Calculated properties

[r²SCAN] Mg3Ga2Se6 [No. 146]: total magnetic moment per atom = 0.00 μB per atom
[r²SCAN] LaNiIn4 [No. 63], (130) facet, no spin: electron work function = 4.12 eV
[r2SCAN+rVV10] Ca2SnSe4 [No. 65], (100) facet: surface energy γ = 0.50 J/m²
[r²SCAN] Tm2Mn12InSn11 [No. 187] (remark: 4f moments left out; the magnetic order is undecided): largest site-resolved magnetic moment = 3.76 Bohr magnetons, magnetization = 0.95 T, magnitude of the spin polarization at the Fermi level = 40 %, magnetic energy difference ΔE = E_other − E_FM (lowest-energy other order) = 3 meV per magnetic atom
[r2SCAN+rVV10] Sr2ZnN2 [No. 139]: cell volume per atom = 18.7 Å3/atom [expt.: volume = 19.24 Å³/atom (diffraction)]
[r2SCAN, quasi-harmonic to first order] CaB2C6 [No. 42]: mode-averaged Grüneisen parameter at 300 K calculated with the r²SCAN functional = 0.74, constant-volume thermal pressure coefficient at 300 K from the r2SCAN functional = 1.18 MPa/K
[HSE06] BaLu2S4 [Pnma]: calculated smallest valence-to-conduction band separation at the same k-point = 2.59 eV
[r2SCAN+U] Ba2V3O9 [No. 4]: cell volume per atom = 14.9 Å3/atom [expt.: volume = 14.70 Å³/atom (diffraction)]
[r²SCAN] As2TeSe2 [P21/c], (010) surface: surface energy γ = 0.06 J/m²
[r2SCAN+rVV10] Cs3OBr [No. 194], (10-10) facet: surface energy γ = 0.17 J/m²
[r2SCAN+rVV10] LiZn2InSe4 [No. 121], (102) facet: ionization potential = 5.95 eV
[r2SCAN+rVV10] Hg3Ga2S6 [No. 146]: B_0 = 42 GPa
[r²SCAN] PdAu2 [No. 164]: shear modulus μ = 35 GPa, Young's modulus of elasticity = 97 GPa
[r²SCAN] AlTiN2 [No. 123], (110) facet: surface energy γ = 1.42 J/m²
[r²SCAN] Ni2PdP [No. 82], (100) facet, no spin: surface energy γ = 1.50 J/m²
[r²SCAN] La5Sb3 [P63/mcm]: cell volume per atom = 33.2 Å3/atom
[r²SCAN] KLiZnS2 [No. 119]: total magnetic moment per atom = 0.00 μB per atom
[r²SCAN] Na3Au2Sn [No. 42], (021) facet: surface energy γ = 0.41 J/m²
[r²SCAN] Y2Ru [No. 11], no spin: formation enthalpy = -0.28 eV per atom
[r2SCAN+U] Na2Cu5Si4O14 [No. 2]: shear modulus μ = 42 GPa, Young's modulus of elasticity = 104 GPa
[r²SCAN] MgAl2SiN4 [No. 121]: crystallographic density D_x = 3.21 g/cm3, formation energy ΔE_cp relative to the most competing phases = 43 meV atom⁻¹, cohesive energy of the solid = 5.55 eV per atom
[HSE06] GaAl7O12 [No. 148]: calculated E_g = 7.41 eV
[r²SCAN] ZrAs [Fm-3m]: cell volume per atom = 20.3 Å3/atom [expt.: ZrAs (P63/mmc): volume = 20.16 Å³/atom (diffraction)]
[HSE06] Sr3Sb2O6 [P-1]: calculated smallest valence-to-conduction band separation at the same k-point = 3.76 eV